Calculated properties

| compound | symmetry | functional | cell volume per atom [Å³ per atom] | measured |
|---|---|---|---|---|
| hexagonal Ti₃Si | P6₃/mmc | r²SCAN | 15 | - |
| triclinic Ca₄OsN₄ | P1̄ | r²SCAN | 15 | - |
| orthorhombic La₃Pd₇Ge₄ | Immm | r²SCAN | 19 | - |
| Ba4Co2O9 | P-3m1 | r²SCAN | 15 | - |
| CaTlPb2 | P42/mmc | r²SCAN | 29 | - |
| CdIn2S4 | Fd-3m | r²SCAN | 23 | volume = 22.48 Å³/atom (diffraction) |
| calcium-ferrite-type CaCo₂O₄ | - | r²SCAN | 9 | - |
| rhombohedral KLaTe₂ | R3̄m | r²SCAN | 39 | volume = 38.36 Å³/atom (diffraction) |
| rock salt YS | - | r²SCAN | 21 | volume = 20.65 Å³/atom (diffraction) |
| monoclinic Sc₃AsTe₂ | C2/m | vdW-DF3-opt2 | 23 | - |
| monoclinic Zr₃Sn₄Sb₂ | C2 | r²SCAN | 23 | - |
| tetragonal CaGe₃ | I4/mmm | r²SCAN | 21 | - |
| cubic Ti₃AlC | Pm3̄m | r²SCAN | 14 | - |
| orthorhombic Sc₃O₄Br | Cmcm | r²SCAN | 14 | - |
| orthorhombic MgCoSiO₄ | Pnma | r2SCAN+U | 10 | - |
| hexagonal HoMgIn | P6̄2m | r²SCAN | 25 | - |